Calculated properties

DFT (LDA) gives the (101) surface of L10 NiFe in P4/mmm (12.3 Å film) a workfunction of 5.0 eV. DFT-PBE predicts that a (110)-oriented tetragonal Al<sub>2</sub>CoCu surface in P4/mmm (thickness t = 4.0 Å) has a workfunction of 4.7 eV. DFT-PBEsol predicts that a (100)-oriented monoclinic NbAsP surface in C2/m (thickness t = 11.9 Å) has a workfunction of 3.8 eV. PBE+rVV10L predicts that the (110) surface of FeAl in Pm-3m (6.1 Å film) has a workfunction of 4.8 eV. DFT-r2SCAN gives a (010)-oriented hexagonal Ti<sub>2</sub>SiGe surface in P-6m2 (thickness t = 3.5 Å) a workfunction of 4.5 eV. DFT-PBEsol gives a (001)-oriented surface of monoclinic TaAs<sub>2</sub> (tantalum diarsenide) in C2/m (thickness t = 6.7 Å) a workfunction of 5.0 eV. DFT-PBEsol gives a (110)-oriented body-centered cubic molybdenum surface (thickness t = 11.2 Å) a workfunction of 4.6 eV. When it is measured, the work function is 4.95 eV ((110) face). rev-vdW-DF2 gives a (010)-oriented surface of monoclinic NiAl<sub>3</sub> (nickel trialuminide) in C2/m (thickness t = 5.6 Å) a workfunction of 4.6 eV. DFT-PBEsol predicts that a (010)-oriented orthorhombic TaNbAsP surface in Imm2 (thickness t = 8.5 Å) has a workfunction of 4.7 eV. revPBE gives the (110) surface of MnCoPdNi in Pmm2 (6.4 Å film) a workfunction of 4.4 eV. WC predicts that a neutral missing Sb atom (V<sub>Sb</sub>) in a sheet of BiSbSe<sub>3</sub> (calculated in a cell of 35 atoms) has a workfunction of 5.7 eV. DFT-r2SCAN gives a (100) film of NbWSi4 (about 8 Å thick ({001} on the underlying tetragonal axes)) a workfunction of 4.3 eV.